1. MoZrN₂ (P4/mmm): GGA-PBE (remark: without LO-TO splitting) ω_max(Γ) 490 cm-1
2. La2RuCoO6 (Fm-3m): DFT-LDA (remark: without LO-TO splitting) ω_max(Γ) 674 cm-1
3. HfSi₇C₈ (P3m1): MACE-MPA-0 (machine-learned potential) (remark: without LO-TO splitting) ω_max(Γ) 856 cm-1
4. SnGeC4 (P3m1): r2SCAN meta-GGA (remark: without LO-TO splitting) ω_max(Γ) 1151 cm-1
5. matlockite PbFCl: GGA-PBEsol (remark: without LO-TO splitting) ω_max(Γ) 286 cm-1
6. 4H-SiC: MACE-MPA-0 (machine-learned potential) (remark: without LO-TO splitting) ω_max(Γ) 878 cm-1; vs experiment: SiC (3-layer polytype, F-43m): highest zone-centre phonon = 795 cm⁻¹ (Raman)
7. Fe₃IrPt₃Ni₅ (Pmmm): MACE-MPA-0 (machine-learned potential) (remark: without LO-TO splitting) ω_max(Γ) 246 cm-1
8. NiS (P4₂/mmc): GGA-PBEsol (remark: without LO-TO splitting) ω_max(Γ) 422 cm-1; vs experiment: NiS (R3m): highest zone-centre phonon = 370 cm⁻¹ (Raman)
9. PbBr₂ (Cmce), ε_biax = +3% in the (001) plane, all other strains zero: r2SCAN+rVV10 (remark: without LO-TO splitting) ω_max(Γ) 135 cm-1
10. SiO₂ (P3₁21): rigid-ion Morse (force field) (remark: without LO-TO splitting) ω_max(Γ) 1052 cm-1; vs experiment: highest zone-centre phonon = 1157 cm⁻¹ (1.5 K, infrared reflectivity fit)
11. Al₂PSb (R3m): GGA-PBEsol (remark: without LO-TO splitting) ω_max(Γ) 413 cm-1
12. PdLi3 (Pm-3m): r2SCAN+rVV10 (remark: without LO-TO splitting) ω_max(Γ) 437 cm-1